{"compound": "C40 vanadium disilicide(0001)", "space_group": "P6222, no. 180", "system": "8.5 Å thick layer", "method": "RPBE", "computed E_gap [eV]": 0.0, "observed": "bulk VSi2 (P6222): band gap 0 eV (a metal, no gap)"}
{"compound": "InFe3O4Cl4", "system": "2D sheet", "method": "HSE03", "remark": "not the ground state", "net magnetic moment μ [μ_B/atom]": 1.2}
{"compound": "aluminium nitride (AlN)", "system": "(0001) slab, film thickness ~15 Å", "method": "HSE06@PBE", "ionization potential (IP) [eV]": 6.0}
{"compound": "Cu3Al", "space_group": "P21/m", "system": "neutral Cu vacancy (next to 5 Al and 7 Cu), 32-atom cell, Cu-rich", "method": "SevenNet-l3i5 (machine-learned potential)", "defect formation energy [eV]": 1.1}
{"compound": "KTaO3", "space_group": "P4/mmm", "system": "neutral Ta vacancy, under -1% of biaxial strain in the (001) plane, 30-atom cell", "method": "GGA-PBE", "mean radial displacement of the defect's first coordination shell (positive outward) [Å]": 0.096, "maximum host-atom displacement [Å]": 0.166}
{"compound": "Ga3AsSb2", "space_group": "P3m1, no. 156", "method": "DFT-LDA", "remark": "doubtful", "DOS near E_F (about ±0.4 eV) [states/eV per atom]": 0.053}
{"compound": "tin monocarbide (SnC)", "space_group": "P3m1, no. 156", "system": "N at the C position (site 1 of 3), 1 in every 12 substituted", "method": "GGA-PBE", "cell parameter a [Å]": 3.589, "lattice constant c [Å]": 9.124, "d_avg (doped site to nearest atom) [Å]": 1.530, "ΔV/V (per-atom volumes) [%]": 0.322}
{"compound": "ordered Si0.5Ge0.5O2", "space_group": "P63, no. 173", "method": "GGA-PBEsol", "average volume per atom [Å³ per atom]": 16}
{"compound": "LaIrSi3", "space_group": "I4mm, no. 107", "system": "neutral missing Si atom (5-fold site), 45-atom simulation cell", "method": "optB86b-vdW", "DOS near E_F (about ±0.4 eV) [states/eV per atom]": 0.333}
{"compound": "gallium monoselenide (GaSe)", "space_group": "C2/m, no. 12", "system": "2D sheet, 3L", "method": "r2SCAN meta-GGA", "ionization potential (IP) [eV]": 5.2, "observed": "GaSe (P-6m2): ionisation energy 5.4 eV (ultraviolet photoemission in ultrahigh vacuum)"}
{"compound": "HfSSe", "space_group": "C2/m, no. 12", "system": "2D sheet, 2L", "method": "GGA-PBEsol", "electron affinity [eV]": 5.2}
{"compound": "ScYN2", "space_group": "P4/mmm", "system": "(110) surface, 9.5 Å film", "method": "GGA-PBE", "remark": "doubtful: the gap is so narrow that the bands may be crossed or inverted", "computed min. direct gap [eV]": 0.137}
{"compound": "HfTa2Nb2C5(010)", "space_group": "Imm2, no. 44", "system": "6.7 Å thick layer", "method": "GGA-PBEsol", "average nearest-neighbor distance [Å]": 2.164, "distance between the top and bottom atomic planes of the slab [Å]": 4.611, "separation of the closest pair of atoms [Å]": 2.067}
{"compound": "NaAgRe2O8", "space_group": "I-4, no. 82", "method": "GGA-PBEsol", "average volume per atom [Å³ per atom]": 14}
{"compound": "germanium triphosphide (GeP3)", "space_group": "R-3m, no. 166", "system": "(10-11)-oriented surface, 10.3 Å thick layer", "method": "GGA-PBEsol", "E_vac − E_F [eV]": 4.5}
{"compound": "Si2GeN4", "space_group": "P21/m", "system": "(010) surface, 7.5 Å film", "method": "GGA-PBEsol", "computed E_gap [eV]": 0.9}